[RPA@r²SCAN] PdSiTe [F-43m] (remark: doubtful: it includes the strain energy of another functional's geometry): energy of formation = 0.01 eV per atom
[DD-r²SCANH] SrMg2As2O8 [R-3]: calculated band gap = 7.47 eV
[r²SCAN+rVV10] TaS [Cm]: volume = 16.2 Å³ per atom
[MACE-MPA-0 (machine-learned potential)] Cr5MoSi2 [P-4m2]: volume = 12.0 Å³ per atom
[AM05] LaYZnGa [Imm2]: density of states within about 0.4 eV of the Fermi level = 0.789 states/eV per atom
[PBEsol] Mg2PtZn3 [R-3m]: lowest optical phonon at the zone centre (negative if imaginary) = 74.08 cm⁻¹
[optB88-vdW] Ba6ZrS8 [Fm-3m] (remark: doubtful): hole mass (harmonic mean over directions) = 0.746 m_e
[HISS+SOC] Ba2Au2Ag2SnGe3 [C2] (remark: doubtful: the cell and its end members may not have kept one structure): energy of mixing from BaAuAgGe2 and BaAuAgSn2 in the I-4m2 structure = -2.890 meV/atom
[PET-MAD-S 1.6 (machine-learned potential)] Mg3ZnS3Te [R3m]: volume = 24.2 Å³ per atom
[r²SCAN+rVV10] Ni2SnPbO6 [R3] (remark: doubtful: the cell and its end members may not have kept one structure): energy of mixing from NiSnO3 and NiPbO3 in the R-3 structure = 6.664 meV/atom
[HSE06] Ca3Nb2O8 [R-3m]: calculated smallest direct gap = 5.821 eV
[r2SCAN] NbTiMo4 [Cmmm]: density of states within about 0.2 eV of the Fermi level = 0.558 states/eV per atom
[PBEsol] Sr3TaN3 [Cmcm], in the Ca3TaN3 lattice: lowest optical phonon at the zone centre (negative if imaginary) = 68.82 cm⁻¹
[PBEsol] BeZnS2 [Cm]: bulk modulus = 87 GPa
[r²SCAN+SOC] KNaHfF6 [P312]: calculated smallest direct gap = 8.132 eV
[r2SCAN] In3S [R-3m], in the In3Se lattice (remark: doubtful): Drude plasma energy (in the basal plane) = 5.133 eV
[PBEsol] Y4AsP2Te [Cmmm], in the Sc4AsP2Te lattice: density of states within about 0.2 eV of the Fermi level = 0.186 states/eV per atom
[LDA] Cd4ZnS4Te [Imm2]: volume = 24.8 Å³ per atom
[HISS+SOC] Cd3In2GaP3Se3 [Cm], under 3 GPa pressure: lowest optical phonon at the zone centre (negative if imaginary) = 46.52 cm⁻¹
[DD-r²SCANH] Ca4B2O6BrCl [P3m1]: calculated smallest direct gap = 6.595 eV
[r²SCAN+rVV10] SrCo2P2 [P3221]: volume = 15.9 Å³ per atom [experimental value: SrCo2P2 (I4/mmm): volume = 16.71 Å³/atom (diffraction)]
[r2SCAN] CdZnSnSe4 [I-4], -1% biaxial strain in the (001) plane (remark: without LO-TO splitting): top optical phonon = 244 cm⁻¹
[MACE-MPA-0 (machine-learned potential)] In5P2AsN2 [R3m]: shear modulus (Hill average) = 27.56 GPa, Young's modulus (Hill average) = 73.21 GPa, elastic constant C11 = 114.4 GPa, elastic constant C12 = 50.66 GPa, elastic constant C13 = 44.89 GPa, elastic constant C33 = 129.6 GPa
[HSE06] Ag2CuSiTe4 [I-42m]: density of states within about 0.2 eV of the Fermi level = 0.436 states/eV per atom